Rh2V in Immm / DFT-r2SCAN / bulk modulus B: 258 GPa
Ba3B17O4 in Pmn21 / DFT-r2SCAN / bulk modulus B: 149 GPa
AlGaMnS4 in P3m1 / r2SCAN+rVV10 / bulk modulus B: 43 GPa
Ti3VN5 in Cm / DFT-PBEsol / bulk modulus B: 214 GPa
V2NbC in Cmcm / DFT-r2SCAN / bulk modulus B: 256 GPa
GaFe2ThC in Cmcm / DFT-r2SCAN / bulk modulus B: 139 GPa
Th3OsIrGa2 in Imm2 / DFT-r2SCAN / bulk modulus B: 118 GPa
In3Pd2 in P-3m1 / DFT-r2SCAN / bulk modulus B: 106 GPa
chalcopyrite SnZnN2 / DFT-PBEsol / bulk modulus B: 148 GPa
Sc2FeCuO5 in P-6m2 / r2SCAN+U / bulk modulus B: 173 GPa
PtPbO3 in Fd-3m / DFT-r2SCAN / bulk modulus B: 166 GPa
MnTbAsTe in Pmmn / r2SCAN+rVV10 / bulk modulus B: 65 GPa
SiP2O7 in P63/m / DFT-r2SCAN / bulk modulus B: 95 GPa
ordered ZnTe0.5Se0.5 in Pna21 / r2SCAN+rVV10 / bulk modulus B: 59 GPa
Sn2NiTi5 in I4/mcm / DFT-PBEsol / bulk modulus B: 125 GPa
Cu2CdMn(AsO4)2 in C2/m / r2SCAN+U / bulk modulus B: 122 GPa
Zn2PtSc in Pmmn / DFT-r2SCAN / bulk modulus B: 122 GPa
MgLi14F16 in I4/mmm / DFT-r2SCAN / bulk modulus B: 72 GPa
defect chalcopyrite Ga2ZnSe4 in I-4 / r2SCAN+rVV10 / bulk modulus B: 48 GPa [experiment: Ga2ZnSe4 (defect stannite, I-42m): bulk modulus 47 GPa (powder, 300 K, high-pressure X-ray diffraction)]
Co3Pt in Pm-3m / DFT-r2SCAN / bulk modulus B: 208 GPa
OsFe3Na4O12 in P-1 / r2SCAN+U / bulk modulus B: 119 GPa
Co2Ni2SeS7 in P1 / DFT-r2SCAN / bulk modulus B: 101 GPa
ZrMn2O4 in P4122 / r2SCAN+U / bulk modulus B: 142 GPa
NiFeNbO4F2 in Pm / r2SCAN+U / bulk modulus B: 164 GPa